OFR2 run on cubic niobium trialuminide (space group No. 221) finished: atomic volume = 15.5 Å³ per atom
HSE06 run on orthorhombic Be3ZnTe2S2 (space group No. 35) finished: atomic volume = 19.5 Å³ per atom
r²SCAN+D3(BJ)-ATM run on SrCaO2 (space group P4/mmm) finished: atomic volume = 15.4 Å³ per atom
r2SCAN run on tetragonal Mg5La2Sc (space group No. 139) finished: atomic volume = 26.8 Å³ per atom
r2SCAN run on rhombohedral cesium hexafluorobromate (space group No. 148) finished: atomic volume = 17.6 Å³ per atom [expt.: volume 17.48 Å³/atom (diffraction)]
PBEsol run on Pt12AlGa3 (space group P-42m) finished: atomic volume = 14.7 Å³ per atom
r2SCAN run on UGeO4 (space group I41/a) finished: atomic volume = 12.1 Å³ per atom [expt.: volume 12.09 Å³/atom (diffraction)]
r2SCAN run on monoclinic CaZrP2O8 (space group No. 12) finished: atomic volume = 13.2 Å³ per atom
r2SCAN run on Cu3AsTe4 (space group Fmm2) finished: atomic volume = 26.5 Å³ per atom
r2SCAN run on orthorhombic Hf2ZrCrN4 (space group No. 47) finished: atomic volume = 11.2 Å³ per atom
HSE06 run on AgInSe2 (space group Fdd2) finished: atomic volume = 28.2 Å³ per atom [expt.: AgInSe2 (I-42d): volume 27.00 Å³/atom (diffraction)]
PET-OMat-S (machine-learned potential) run on monoclinic Fe4Pt3Ni2 (space group No. 12) finished: atomic volume = 13.1 Å³ per atom